Computed values

La2SnO, (001) film, about 9 Å thick (on the ordered crystal's own axes), with Y for the outermost La
functional: PBEsol
density of states N(E) averaged over approximately E_F ± 0.2 eV: 0.257 states/eV per atom

monoclinic ordered Zr0.5Ti1.5CoNiGe2 (space group Pm)
functional: r2SCAN
average bond length from Zr to its 16 closest atoms: 2.976 angstrom
average bond length from Ti to its 16 closest atoms: 2.948 angstrom

AgCu4Bi (space group F-43m)
functional: HSE06
remark: doubtful
density of states N(E) averaged over approximately E_F ± 0.4 eV: 0.155 states/eV per atom

monoclinic W2ReS5Se (space group Cm), sheet, 2 layers
functional: r2SCAN+D3(BJ)
calculated energy band gap: 0.00 eV

MgPd2Au5 (space group Pbam), neutral Mg-on-Pd antisite, 32-atom cell, from the pure elements
functional: r2SCAN
ΔE_f: -0.72 eV

hexagonal Ga3P2As (space group P63mc), Hg at the Ga position (Hg_Ga) (next to 1 As and 3 P), 1 in 24
functional: MN15
calculated largest energy gap near the Fermi level: 1.773 eV
calculated energy gap between occupied and unoccupied states: 0.000 eV

tetragonal Sr4AuGa(1 1 0) (space group P4/mmm), 5.4 Å film
functional: WC
calculated energy band gap: 0.00 eV

tetragonal EuAgSeF(1 0 1) (space group P4/nmm), 11.1 Å film
functional: r2SCAN
net spin moment: 1.75 μ_B/atom

hexagonal Sc4SnBiN2 (space group P-6m2)
functional: PET-OMat-S (machine-learned potential)
bulk modulus K: 101 GPa

monoclinic ferrous tantalate (FeTa2O6) (space group C2/m), (0 1 0) facet, 3.8 Å film
functional: r2SCAN
highest spin magnetic moment among all atomic sites: 3.410 Bohr magnetons

TaMo2S6, sheet
functional: r2SCAN
density of states N(E) averaged over approximately E_F ± 0.4 eV: 0.283 states/eV per atom

AgCl (space group R3m), neutral Cl vacancy (site 1 of 3), 24-atom cell
functional: r2SCAN
average outward displacement of the defect's nearest neighbors: -0.762 angstrom
maximum atomic displacement in the host lattice: 1.294 angstrom

rhombohedral CaBiO3 (space group R3), Na at the Ca position (Na_Ca) (site 2 of 2), 25% Na
functional: LDA
remark: doubtful: the moment doesn't fit the electron count, so bands are partly filled on this k-mesh
total spin moment per cell: 0.878 Bohr magnetons
highest spin magnetic moment among all atomic sites: 0.128 Bohr magnetons

tetragonal CsMnAs (space group P4/nmm), neutral vacant Cs site (Va_Cs), 24-atom cell, from the pure elements
functional: MACE-MPA-0 (machine-learned potential)
remark: doubtful: it relaxed to a cell whose proportions differ from the given one's by over 8%
ΔE_f: 0.81 eV

Rh2ZnB (space group P21/m)
functional: HSE06
calculated energy band gap: 0.00 eV

β-tantalum heminitride, Mo at the Ta position (Mo_Ta), 1 in 18
functional: PET-OMAD-S (machine-learned potential)
energy of substitution: 0.81 eV

orthorhombic V6CrOsRu4 (space group Immm)
functional: r2SCAN+rVV10
density of states N(E) averaged over approximately E_F ± 0.4 eV: 1.067 states/eV per atom
mixing enthalpy with respect to Immm V6CrRu5 and Immm V6CrOs5: -3.910 meV/atom

orthorhombic BiGaO3 (space group Pcca), Zr at the Bi position (Zr_Bi), 1 in 8
functional: r2SCAN+D3(BJ)
energy of substitution: -4.32 eV

SiSn (space group Imm2), neutral Si vacancy (site 1 of 5), 30-atom cell
functional: vdW-DF-cx
calculated energy gap between occupied and unoccupied states: 0.000 eV

trigonal Ti4Cr2C3N3 (space group P3m1), Cl at the C position (Cl_C) (site 3 of 3), 1 in 12
functional: N12
density of states N(E) averaged over approximately E_F ± 0.4 eV: 0.410 states/eV per atom
spin polarization around the Fermi energy: 7.15 %
total spin moment per cell: 12.7 Bohr magnetons
highest spin magnetic moment among all atomic sites: 2.194 Bohr magnetons

orthorhombic Sr2AgZn4Ga3 (space group C222), Hg at the Ga position (Hg_Ga) (5-fold site), 1 in 9
functional: HSE06
density of states N(E) averaged over approximately E_F ± 0.4 eV: 0.349 states/eV per atom

orthorhombic W4Mo4Cr (space group Fmmm)
functional: vdW-DF-C09
density of states N(E) averaged over approximately E_F ± 0.2 eV: 0.609 states/eV per atom

trigonal MgZn2O3 (space group P-3m1), neutral antisite Zn on the Mg sublattice (Zn_Mg), 48-atom cell, from the pure elements
functional: SevenNet-0 (machine-learned potential)
ΔE_f: 2.79 eV

monoclinic ZrNbNiSi2(0 0 1) (space group C2/m), 8.2 Å film
functional: optB88-vdW
remark: doubtful: it includes the strain energy of another functional's geometry
surface energy: 2.16 J/m^2

orthorhombic Ca3ZnO4 (space group Pmn21), neutral antisite Zn on the Ca sublattice (Zn_Ca) (site 1 of 2), 32-atom cell
functional: r2SCAN+D4
calculated largest energy gap near the Fermi level: 2.640 eV
calculated energy gap between occupied and unoccupied states: 2.640 eV

AuCu3-type TbTl3(1 1 1), 5.4 Å film
functional: LDA
remark: not the ground state
net spin moment: 1.41 μ_B/atom

Ni6Zn2N, (111) film, about 12 Å thick (on the ordered crystal's own axes)
functional: PBEsol
density of states N(E) averaged over approximately E_F ± 0.2 eV: 0.469 states/eV per atom

tetragonal silver aluminium diselenide (AgAlSe2) (space group P-4m2)
functional: LDA
calculated largest energy gap near the Fermi level: 0.552 eV
calculated energy gap between occupied and unoccupied states: 0.552 eV
experimental value: AgAlSe2 (I-42d): band gap 2.55 eV

tetragonal ordered LaRuGe0.5Si0.5 (space group P4mm)
functional: MACE-MPA-0 (machine-learned potential)
volume per atom: 22.0 Å3/atom

hexagonal Au3Ag3Ga (space group P63/m), Cd at the Ga position (Cd_Ga), 1 in 4
functional: r2SCAN
density of states N(E) averaged over approximately E_F ± 0.4 eV: 0.264 states/eV per atom

Pd4As (space group P-421c)
functional: r2SCAN+SOC
density of states N(E) averaged over approximately E_F ± 0.2 eV: 0.543 states/eV per atom

γ-MoC (space group P-6m2)
functional: r2SCAN
C33: 899.7 GPa
C44: 264.5 GPa
Poisson's ratio (Voigt–Reuss–Hill average): 0.213
polycrystalline longitudinal sound velocity: 9.038 km/s
transverse sound velocity v_t of the polycrystalline aggregate: 5.456 km/s
Debye temperature Θ_D from the average sound velocity: 824.4 K
experimental value: MoC (hexagonal): Poisson's ratio 0.204; MoC (phase not stated): Debye temperature 620 K